orthorhombic SrCaZnAs2 (space group Cmc21, no. 36) by r2SCAN and r2SCAN+rVV10 → refractive indices for light polarised (along a) 3.055, refractive indices for light polarised (along b) 2.982, refractive indices for light polarised (along c) 3.024
BaS3 (space group P-421m) by DFT (r2SCAN) → refractive indices for light polarised (across c) 2.417, refractive indices for light polarised (along c) 2.267
monoclinic AsOF (space group Cc, no. 9) by DFT (r2SCAN) → refractive indices for light polarised (along b) 1.657, refractive indices for light polarised (along a) 1.662, refractive indices for light polarised (along z) 1.840
hexagonal WMo3Se2S6 (space group P-6m2, no. 187) by r2SCAN and r2SCAN+rVV10 → refractive indices for light polarised (across c) 3.845, refractive indices for light polarised (along c) 2.442
orthorhombic CaZnO2 (space group Pna21, no. 33) by DFT (r2SCAN) → refractive indices for light polarised (along a) 1.903, refractive indices for light polarised (along b) 1.871, refractive indices for light polarised (along c) 1.872
monoclinic GeO2N (space group Pm, no. 6) by r2SCAN and r2SCAN+rVV10 → refractive indices for light polarised (at θ = 8° from z and φ = 180° from x) 1.519, refractive indices for light polarised (at θ = 82° from z and φ = 0° from x) 1.632, refractive indices for light polarised (along b) 1.666
tetragonal ordered Ag2Se0.5S0.5 (space group P4mm, no. 99) by DFT (r2SCAN) → refractive indices for light polarised (across c) 2.879, refractive indices for light polarised (along c) 2.560
orthorhombic Ba5(BO3)3Br (space group C2221, no. 20) by DFT (r2SCAN) → refractive indices for light polarised (along a) 1.787, refractive indices for light polarised (along b) 1.773, refractive indices for light polarised (along c) 1.769
2H-SiC (space group P63mc) by DFT (r2SCAN) → refractive indices for light polarised (across c) 2.544, refractive indices for light polarised (along c) 2.610; vs experiment: refractive index 2.648 (at 546.1 nm, in the basal plane, minimum deviation), refractive index 2.7029 (at 601.6 nm, along c, 300 K, Cauchy fit to Powell's minimum-deviation data)
Ag2HgSiSe3S (space group Cm) by DFT (r2SCAN) → refractive indices for light polarised (at θ = 33° from z and φ = 0° from x) 2.732, refractive indices for light polarised (at θ = 57° from z and φ = 180° from x) 2.811, refractive indices for light polarised (along b) 2.994
trigonal ordered Cd0.5Zn0.5Te (space group P3m1, no. 156) by r2SCAN and r2SCAN+rVV10 → refractive indices for light polarised (across c) 2.728, refractive indices for light polarised (along c) 2.774
CuGaCl4 (space group P-42c) by DFT (r2SCAN) → refractive indices for light polarised (across c) 1.758, refractive indices for light polarised (along c) 1.827
CuAlTe2 (space group Pm) by DFT (r2SCAN) → refractive indices for light polarised (at θ = 8° from z and φ = 0° from x) 2.578, refractive indices for light polarised (along b) 2.848, refractive indices for light polarised (at θ = 82° from z and φ = 180° from x) 2.869; vs experiment: CuAlTe2 (chalcopyrite, I-42d): refractive index 3.3
orthorhombic MgAlON (space group Pca21, no. 29) by DFT (r2SCAN) → refractive indices for light polarised (along a) 1.868, refractive indices for light polarised (along b) 1.835, refractive indices for light polarised (along c) 1.901
tetragonal Ca4P2Te (space group I-42d, no. 122) by DFT (r2SCAN) → refractive indices for light polarised (across c) 2.755, refractive indices for light polarised (along c) 2.771
monoclinic Ga2S3 by DFT (r2SCAN) → refractive indices for light polarised (along b) 2.345, refractive indices for light polarised (at θ = 57° from z and φ = 0° from x) 2.346, refractive indices for light polarised (at θ = 33° from z and φ = 180° from x) 2.388
tetragonal BaSrW2O8 (space group I-4m2, no. 119) by DFT (r2SCAN) → refractive indices for light polarised (across c) 1.676, refractive indices for light polarised (along c) 1.765
triclinic BaNb2F12 (space group P1, no. 1) by DFT (r2SCAN) → refractive indices for light polarised (at θ = 72° from z and φ = −121° from x) 1.470, refractive indices for light polarised (at θ = 87° from z and φ = −30° from x) 1.481, refractive indices for light polarised (at θ = 18° from z and φ = 69° from x) 1.495
monoclinic BeGeAsP (space group Cc, no. 9) by DFT (r2SCAN) → refractive indices for light polarised (at θ = 41° from z and φ = 0° from x) 3.180, refractive indices for light polarised (along b) 3.224, refractive indices for light polarised (at θ = 49° from z and φ = 180° from x) 3.252
Y2Ag2Te3Se (space group Cm) by DFT (r2SCAN) → refractive indices for light polarised (at θ = 2° from z and φ = 180° from x) 2.987, refractive indices for light polarised (at θ = 88° from z and φ = 0° from x) 3.093, refractive indices for light polarised (along b) 3.122
wurtzite-stannite Ag2ZnGeS4 by DFT (r2SCAN) → refractive indices for light polarised (along a) 2.450, refractive indices for light polarised (along b) 2.529, refractive indices for light polarised (along c) 2.560
orthorhombic AlVO4 (space group C2221, no. 20) by DFT (r2SCAN) → refractive indices for light polarised (along a) 1.566, refractive indices for light polarised (along b) 1.566, refractive indices for light polarised (along c) 1.566
Y4Al4O11 (space group P1) by DFT (r2SCAN) → refractive indices for light polarised (at θ = 22° from z and φ = −171° from x) 2.096, refractive indices for light polarised (at θ = 80° from z and φ = −56° from x) 2.152, refractive indices for light polarised (at θ = 70° from z and φ = 37° from x) 2.213
tetragonal Mg4TeSe2S (space group P-4m2, no. 115) by DFT (r2SCAN) → refractive indices for light polarised (across c) 2.093, refractive indices for light polarised (along c) 2.094
YCuTe2 (space group P3m1) by r2SCAN and r2SCAN+rVV10 → refractive indices for light polarised (across c) 3.294, refractive indices for light polarised (along c) 3.266
orthorhombic HgGeSe (space group Pmn21, no. 31) by DFT (r2SCAN) → refractive indices for light polarised (along a) 3.485, refractive indices for light polarised (along b) 3.776, refractive indices for light polarised (along c) 3.805
Ba4BiAsO (space group I4mm) by r2SCAN and r2SCAN+rVV10 → refractive indices for light polarised (across c) 2.885, refractive indices for light polarised (along c) 2.804
monoclinic Zn2Si2SbAs3 (space group C2, no. 5) by DFT (r2SCAN) → refractive indices for light polarised (at θ = 0° from z and φ = 180° from x) 3.417, refractive indices for light polarised (along b) 3.466, refractive indices for light polarised (along a) 3.531
hexagonal CaNb4O11 (space group P6322, no. 182) by DFT (r2SCAN) → refractive indices for light polarised (across c) 2.324, refractive indices for light polarised (along c) 2.395
tetragonal Ag2InAlSe4 (space group I-4, no. 82) by DFT (r2SCAN) → refractive indices for light polarised (across c) 2.654, refractive indices for light polarised (along c) 2.627
triclinic Lu3Y5O12 (space group P1, no. 1) by DFT (r2SCAN) → refractive indices for light polarised (at θ = 27° from z and φ = 162° from x) 1.946, refractive indices for light polarised (at θ = 63° from z and φ = −25° from x) 1.948, refractive indices for light polarised (at θ = 87° from z and φ = 67° from x) 1.949
hexagonal Cd(OH)Cl (space group P63mc, no. 186) by r2SCAN and r2SCAN+rVV10 → refractive indices for light polarised (across c) 1.864, refractive indices for light polarised (along c) 1.802